Computed values

Cd2Hg3STe4 (Cm), -2.4% [010] uniaxial strain, lateral dimensions fixed by Stillinger-Weber (force field) -> lowest ω_opt(Γ) (< 0 if imaginary) 37.43 cm⁻¹
RbCsSc2S4 (P-6m2) by PBEsol -> Debye temperature derived from elastic moduli 330.2 K
Zr4PdZn (P4/mmm) by r²SCAN+SOC -> volume per atom 20 Å3/atom
LuTaN2O (Pmc21) by r2SCAN -> calculated minimum direct energy gap 2.426 eV
KLaO2 (R-3m), P = 2.5 GPa by PBEsol -> dilatation ΔV/V -3.343 %
MgScNO (P4/mmm) by HSE06 -> calculated energy gap 2.0 eV
Ga6N5As (P31m) by GAM -> lowest ω_opt(Γ) (< 0 if imaginary) 116.3 cm⁻¹
BaSrPCl (R3m) by HSE06 (remark: doubtful) -> hole conductivity effective mass (directional harmonic mean) 1.013 m₀
Rh2AgSn (Fm-3m) by HSE06 -> formation energy from the elements -0.4 eV/atom
Ca2LaAlO (P4/mmm) by HSE06 -> average DOS within approximately ±0.4 eV of the Fermi level 0.194 states/eV per atom
Na2LiRhH6 (Fm-3m) by PET-OMAD-S (machine-learned potential) -> bulk modulus B 41 GPa
MoWS2Se2 (Cm) by PET-MAD-S 1.6+D3(BJ) (machine-learned potential) -> volume per atom 19 Å3/atom
YTiZr (P3m1), on the lattice of YScZr by PBEsol+DMFT -> maximum PM-phase persistent d-shell moment 0.439 μB, maximum instantaneous local moment of a d shell 1.727 μB, quasiparticle mass renormalization 1.194
OsPt2 (P-3m1) by PBEsol -> ρ(300 K) 11 μΩ-cm
MgGa2Te4 (I-4) by PBEsol -> lowest ω_opt(Γ) (< 0 if imaginary) 53.77 cm⁻¹, mean high-frequency relative permittivity 9.282, average lattice thermal conductivity at 300 K 2.733 W m-1 K-1, κL perpendicular to c at 300 K 2.391 W m-1 K-1, κL along the c axis at 300 K 3.416 W m-1 K-1, Tr(κL)/3 at 300 K with zero isotopic mass variance 2.780 W m-1 K-1
BaNiCuSi (P63mc) by revTPSS -> average DOS within approximately ±0.2 eV of the Fermi level 0.552 states/eV per atom
Sc3ZnAl3Ge2 (P-62m) by AM05 -> calculated energy gap 0.0 eV
cubic Na2WO4 by PBEsol (remark: without LO-TO splitting) -> highest Γ-point phonon frequency 924 cm⁻¹ [measured: highest zone-centre phonon 925 cm⁻¹ (cubic spinel, powder, 300 K, Raman spectroscopy)]
AgPb2Br5 (C2/c), P = 0.5 GPa by PBEsol -> volume per atom 28 Å3/atom [measured: AgPb2Br5 (C2/c) at ambient pressure: volume 29.22 Å³/atom (diffraction)]
AuCl (I41/amd), (001) plane strained biaxially by +1.5% by PBEsol -> calculated minimum direct energy gap 1.593 eV
Sr2AuSb (P4/mmm) by PET-OMat-S (machine-learned potential) -> bulk modulus B 36 GPa
Hf2TiSe4S2 (P-1) by optB88-vdW (remark: doubtful: it includes the strain energy of another functional's geometry) -> formation energy from the elements -1.5 eV/atom
MnPb4 (Im-3m) by LDA (remark: without LO-TO splitting) -> highest Γ-point phonon frequency 180 cm⁻¹
CuNbO3 (R-3) by PBEsol (remark: doubtful: two programs disagree under PBEsol) -> formation energy from the elements -2.0 eV/atom